SrBiO2I (Cmcm): calculated and measured properties

Volume. Calculations give 23.02 Å³/atom with rev-vdW-DF2, 22.48 Å³/atom with DFT (PBEsol), 22.7 Å³/atom with r2SCAN+rVV10, 24.11 Å³/atom with SevenNet-0 (machine-learned potential), 23.16 Å³/atom with r2SCANh, 23.34 Å³/atom with HSE06 hybrid DFT, 23.32 Å³/atom with r2SCAN meta-GGA, 21.95 Å³/atom with PBEsol+D3, 22.75 Å³/atom with PET-OMat-S+D3(BJ) (machine-learned potential), 22.96 Å³/atom with r2SCAN+D4, 22.47 Å³/atom with PET-OMAD-S (machine-learned potential), 23.33 Å³/atom with r2SCAN+SOC, 24.18 Å³/atom with MACE-MPA-0 (machine-learned potential) and 24.04 Å³/atom with DFT (PBE). In the lab it is 22.80 Å³/atom (diffraction).